Crystal & Symmetry & System & Theory & Remark & Result & experiment \\
\hline
monoclinic Ti2ScKO6 & C2/c, No. 15 & Sn(Sc) center, substituted fraction x = 1/4 & r2SCAN+rVV10 & - & calculated width of the largest electronic gap close to EF 2.230 eV; calculated energy gap between occupied and unoccupied states 0.782 eV & - \\
Al2ZnO4 spinel & - & Mo(Al) center, substituted fraction x = 1/8 & r2SCAN+rVV10 & doubtful & calculated width of the largest electronic gap close to EF 2.166 eV & - \\
LiNbO3-type TiMgO3 & R3c, No. 161 & - & AM05+U & - & calculated width of the largest electronic gap close to EF 3.837 eV; calculated energy gap between occupied and unoccupied states 3.837 eV & TiMgO3 (geikielite, R-3): band gap 3.7 eV \\
kyanite (Al2SiO5) & P-1, No. 2 & - & DSH & - & calculated width of the largest electronic gap close to EF 9.836 eV; calculated energy gap between occupied and unoccupied states 9.836 eV & band gap 9.4 eV (kyanite, 300 K, normal-incidence specular reflectance) \\
chalcopyrite SnZnSb2 & - & Cd(Zn) center, substituted fraction x = 1/8 & HSE06 & - & calculated width of the largest electronic gap close to EF 0.389 eV; calculated energy gap between occupied and unoccupied states 0.389 eV & undoped SnZnSb2 (I-42d): band gap 0.4 eV \\
orthorhombic VTaO5 & Pnma, No. 62 & Hf(V) center, substituted fraction x = 1/4 & r²SCAN & - & calculated width of the largest electronic gap close to EF 2.459 eV; calculated energy gap between occupied and unoccupied states 0.000 eV & - \\
triclinic K2N2O5 & P1, No. 1 & - & HSE06 & - & calculated width of the largest electronic gap close to EF 4.328 eV; calculated energy gap between occupied and unoccupied states 4.328 eV & - \\
YSc4InN6 & Pm & Zr substituting for Sc (site 2 of 4), 1 in 16 & HSE06 & - & calculated width of the largest electronic gap close to EF 1.510 eV; calculated energy gap between occupied and unoccupied states 0.000 eV & - \\
2H-AlCuO2 & - & Rh(Cu) center, with 12.5% rhodium & OFR2 & - & calculated width of the largest electronic gap close to EF 1.069 eV; calculated energy gap between occupied and unoccupied states 0.000 eV & - \\
tetragonal ordered Hg0.5Zn0.5S & P-4m2, No. 115 & Cl(S) center, substituted fraction x = 1/16 & PBEsol & - & calculated width of the largest electronic gap close to EF 0.471 eV; calculated energy gap between occupied and unoccupied states 0.000 eV & - \\
CaWO4 & I41/a & Sb substituting for W, 12.5% Sb & N12-SX & - & calculated width of the largest electronic gap close to EF 5.331 eV; calculated energy gap between occupied and unoccupied states 0.000 eV; net magnetic moment of the simulation cell (spin only) 1 Bohr magnetons; largest atomic spin magnetic moment 0.116 Bohr magnetons & - \\
monoclinic Y2Mg3Si3N8 & Pm, No. 6 & neutral V(Mg) center (site 2 of 2), 32-atom host supercell & HSE06 & doubtful & calculated width of the largest electronic gap close to EF 1.203 eV & - \\
MgZn4O5 & R3m & N substituting for O (site 4 of 5), 6.67% N & r²SCAN & - & calculated width of the largest electronic gap close to EF 0.513 eV; calculated energy gap between occupied and unoccupied states 0.379 eV & Mg0.2Zn0.8O (wurtzite, P63mc): band gap 3.58 eV (film, 300 K, UV-Vis transmittance and reflectance) \\
CsRbNa2Se2 & P4mm & - & HSE06 & - & calculated width of the largest electronic gap close to EF 2.903 eV; calculated energy gap between occupied and unoccupied states 2.903 eV & - \\
tetragonal Pb3S2Se & P4/mmm, No. 123 & - & HSE06 & - & calculated width of the largest electronic gap close to EF 0.775 eV; calculated energy gap between occupied and unoccupied states 0.775 eV & - \\
ZnSnAsSb & Cc & Ga substituting for Zn, 1 in 8 & HSE06 & - & calculated width of the largest electronic gap close to EF 0.244 eV; calculated energy gap between occupied and unoccupied states 0.000 eV & - \\
ZnIn2Se4 & P-42m & - & sX-LDA & - & calculated width of the largest electronic gap close to EF 1.501 eV; calculated energy gap between occupied and unoccupied states 1.501 eV & ZnIn2Se4 (defect chalcopyrite, I-4): band gap 1.82 eV (photoelectric) \\
ilmenite CdSnO3 & R-3 & Bi substituting for Sn, 1 in 8 & HSE06 & - & calculated width of the largest electronic gap close to EF 1.205 eV; calculated energy gap between occupied and unoccupied states 0.255 eV; net magnetic moment of the simulation cell (spin only) 1 Bohr magnetons; largest atomic spin magnetic moment 0.161 Bohr magnetons & undoped CdSnO3 (ilmenite, R-3): band gap 3.07 eV \\
tetragonal ordered Ge0.375Si0.625 & P-4m2, No. 115 & - & HSE06 & - & calculated width of the largest electronic gap close to EF 1.048 eV; calculated energy gap between occupied and unoccupied states 1.048 eV & - \\
Al7P4As3 & Cm & Si substituting for As (site 1 of 3), 1 in 6 & r²SCAN & - & calculated width of the largest electronic gap close to EF 1.212 eV; calculated energy gap between occupied and unoccupied states 0.000 eV & - \\
α-MoNiO4 & C2/m, No. 12 & Sb(Ni) center (site 2 of 2), substituted fraction x = 1/4 & PBEsol & - & calculated width of the largest electronic gap close to EF 0.388 eV; calculated energy gap between occupied and unoccupied states 0.000 eV & undoped MoNiO4 (C2/m): optical gap 2.81 eV (powder, UV-Vis diffuse reflectance) \\
cubic TaKO3 & Pm-3m, No. 221 & - & PBE0 & - & calculated width of the largest electronic gap close to EF 4.232 eV; calculated energy gap between occupied and unoccupied states 4.232 eV & band gap 3.4 eV \\
cubic Sn4Cu3CaO12 & Im-3, No. 204 & - & PBEsol & doubtful: two programs disagree under PBEsol & calculated width of the largest electronic gap close to EF 0.744 eV; calculated energy gap between occupied and unoccupied states 0.744 eV & - \\
orthorhombic GaPbBO4 & Pnma, No. 62 & neutral V(B) center, 28-atom host supercell & GW (G₀W₀@r2SCAN) & - & calculated width of the largest electronic gap close to EF 1.429 eV; calculated energy gap between occupied and unoccupied states 1.228 eV & - \\
zinc-blende HgTe & - & - & HISS & - & calculated width of the largest electronic gap close to EF 0.332 eV; calculated energy gap between occupied and unoccupied states 0.332 eV & band gap 0 eV (a semimetal, at an unstated temperature) \\
zinc-blende CdTe & F-43m, No. 216 & - & r²SCAN & - & calculated width of the largest electronic gap close to EF 1.158 eV; calculated energy gap between occupied and unoccupied states 1.158 eV & band gap 1.5 eV (sphalerite, at Γ) \\
trigonal HfRb2F6 & P-3m1, No. 164 & - & HSE06 & - & calculated width of the largest electronic gap close to EF 9.398 eV; calculated energy gap between occupied and unoccupied states 9.398 eV & - \\
Mg5ZnO6 & R3 & Ag substituting for Mg (site 3 of 3), 1 in 20 & DSH & doubtful & calculated width of the largest electronic gap close to EF 3.887 eV & - \\
Sn3Si13 & Pm & Ge substituting for Si (site 4 of 13), 1 in 26 & HSE06 & - & calculated width of the largest electronic gap close to EF 0.475 eV; calculated energy gap between occupied and unoccupied states 0.475 eV & - \\
Ga7AlN6P2 & Cm & C substituting for P (next to 1 Al and 3 Ga), 1 in 4 & HSE06 & - & calculated width of the largest electronic gap close to EF 0.541 eV; calculated energy gap between occupied and unoccupied states 0.000 eV & - \\
monoclinic ordered Y2Se2.5Te0.5 & C2/m, No. 12 & neutral V(Se) center (site 2 of 3), 30-atom host supercell & HSE06 & - & calculated width of the largest electronic gap close to EF 1.317 eV; calculated energy gap between occupied and unoccupied states 0.000 eV & - \\
GaAl4N5 & Cm & neutral F interstitial, 50-atom cell & HSE06 & doubtful: the moment doesn't fit the electron count, so bands are partly filled on this k-mesh & calculated width of the largest electronic gap close to EF 4.332 eV; calculated energy gap between occupied and unoccupied states 0.000 eV; net magnetic moment of the simulation cell (spin only) 0.769 Bohr magnetons; largest atomic spin magnetic moment 0.079 Bohr magnetons & - \\